- Ge4Si3 (Cm), neutral Ge-on-Si antisite (site 6 of 6), 42-atom cell: DFT (PBEsol) mean outward relaxation of the nearest neighbours around the defect 0.040 Å, maximum change in position of a host atom 0.046 Å
- CsHg2 (Fd-3m), barium substitutional on cesium (Ba_{Cs}), 1 in 8: optB88-vdW (remark: doubtful: it includes the strain energy of another functional's geometry) substitution energy E_sub -0.4 eV
- SnS2 (Pa-3): revTPSS (remark: doubtful: it includes the strain energy of another functional's geometry) enthalpy of formation -0.3 eV per atom; vs measured: SnS2 (hexagonal, P-3m1): formation enthalpy = -153.6 kJ/mol, or -0.5307 eV/atom (298.15 K)
- fcc Ag(001), 16.0 Å film: DFT (PBEsol) N(E) within ~0.2 eV of EF 0.253 states/eV per atom
- Bi2InSbS2Te4 (Pm), 2D sheet, 2 layers: SevenNet-0+D3(BJ) (machine-learned potential) cleavage energy 0.4 J/m^2
- Ga5P2As3 (R3m), Bi substituting for As (site 2 of 3), 1 in 12: r2SCAN+D3(BJ)-ATM (remark: doubtful: it includes the strain energy of another functional's geometry) substitution energy E_sub 1.6 eV
- Nb3B2 (P4/mbm), tungsten substitutional on niobium (W_{Nb}) (6-fold site), 1 in 18: DFT (PBEsol) (remark: doubtful: it includes the strain energy of another functional's geometry) substitution energy E_sub 0.5 eV
- ordered PdGe0.5Si0.5(100) (Pmn2_1), 5.2 Å film: DFT (PBE) surface energy σ 1.1 J/m^2
- PdAuSn8, (010) film, about 12 Å thick (on the ordered crystal's own axes), with In for the outermost Sn: DFT (PBEsol) workfunction 4.1 eV
- ordered Ba0.75Sr0.25(110) (Fm-3m), 13.7 Å film: DFT (PBEsol) mean distance to the closest neighbouring atom 4.112 Å, distance between the top and bottom atomic planes of the slab 10.25 Å, minimum distance between any two atoms 4.063 Å
- ordered PtGe0.5Si0.5 (Pmc2_1), neutral antisite silicon on the germanium sublattice (Si_{Ge}), 32-atom cell: DFT (r2SCAN) mean outward relaxation of the nearest neighbours around the defect -0.050 Å, maximum change in position of a host atom 0.096 Å
- SnSTe (P3m1): r2SCAN+D3(BJ) lattice parameter along the a axis 3.886 Å, c-axis length 12.57 Å, density 5.627 g/cm³, mean distance to the closest neighbouring atom 2.728 Å, mean layer spacing 6.283 Å
- HfTiZr2O8 (I-42m), vanadium substitutional on hafnium, 1 in 5: DFT (r2SCAN) total spin magnetic moment of the cell 1 μB, maximum spin magnetic moment on a single atom 0.927 μB
- Co4C (Pm-3m): DFT (LDA) (remark: doubtful) enthalpy of formation 0.2 eV per atom
- Ta5Nb2C7 (C2/m), nitrogen substitutional on carbon (N_{C}) (site 2 of 4), 7.14% N: revTPSS N(E) within ~0.4 eV of EF 0.326 states/eV per atom
- Pt2BiSn (P-6m2): DFT (PBE) N(E) within ~0.4 eV of EF 0.454 states/eV per atom
- ordered RuCl1.5Br1.5 (Pm), neutral chlorine vacancy (V_{Cl}) (site 4 of 6), 32-atom cell, from the pure elements: PET-MAD-S 1.6 (machine-learned potential) (remark: doubtful: it includes the strain energy of another functional's geometry) ΔEf 2.6 eV
- TiNb2MoN4 (P-3m1), neutral molybdenum vacancy (V_{Mo}), 32-atom cell, from the pure elements: MACE-MPA-0 (machine-learned potential) ΔEf 1.5 eV
- chalcopyrite AgInSe2: PET-OMAD-S (machine-learned potential) enthalpy of formation -0.4 eV per atom; vs measured: formation enthalpy = -241.8 kJ/mol
- LiZnPS4(100) (I-4), 11.4 Å film: HSE06@PBE calculated electronic band gap 3.8 eV; vs measured: bulk LiZnPS4 (I-4): optical gap = 3.38 eV (at an unstated temperature)
- ordered Mg0.5Zn0.5O(010) (Pmmn), 8.5 Å film: rigid-ion Morse (force field) surface energy σ 1.1 J/m^2
- cubic CaZrO3 (Pm-3m): rigid-ion Morse (force field) atomic volume 14 Å³/atom; vs measured: volume = 12.99 Å³/atom (diffraction)
- RuIrO4 (P-42_1m), neutral oxygen vacancy (V_{O}) (next to 2 Ir and 1 Ru), 24-atom cell: DFT (r2SCAN) mean outward relaxation of the nearest neighbours around the defect -0.145 Å, maximum change in position of a host atom 0.244 Å
- CsKPtCl3Br3 (R3m): DFT (PBE) lattice parameter along the a axis 7.484 Å, c-axis length 18.52 Å, density 3.954 g/cm³, mean distance to the closest neighbouring atom 2.684 Å, minimum distance between any two atoms 2.367 Å
- ZrTiSi2 (P21/m), (010) surface, 5.5 Å film: DFT (PBEsol) N(E) within ~0.2 eV of EF 0.547 states/eV per atom
- W2MoSi6 (Immm), (010) surface, 7.9 Å film: WC calculated electronic band gap 0.0 eV
- MgAg2La(110) (Fm-3m), 5.0 Å film: revPBE (remark: doubtful: it includes the strain energy of another functional's geometry) surface energy σ 0.6 J/m^2
- B2 TiFe(110), 4.1 Å film: DFT (PBEsol) N(E) within ~0.2 eV of EF 1.389 states/eV per atom
- Hf2ZnHgO6 (R3): HSE06@PBE calculated electronic band gap 3.4 eV
- RuNiSi2 (P21), (001) surface, 9.1 Å film: DFT (PBEsol) workfunction 4.5 eV
- HfZrSnSe2S4, 2D sheet: DFT (PBEsol) mixing energy relative to isostructural HfZrSnSe6 and HfZrSnS6 sheets -1.143 meV per atom
- CuMnO2 (P-1), lithium substitutional on copper (Li_{Cu}), 1 in 8: HSE03 calculated largest energy gap near the Fermi level 1.833 eV, calculated occupied-unoccupied gap 1.833 eV, total spin magnetic moment of the cell 0.000 μB, maximum spin magnetic moment on a single atom 3.734 μB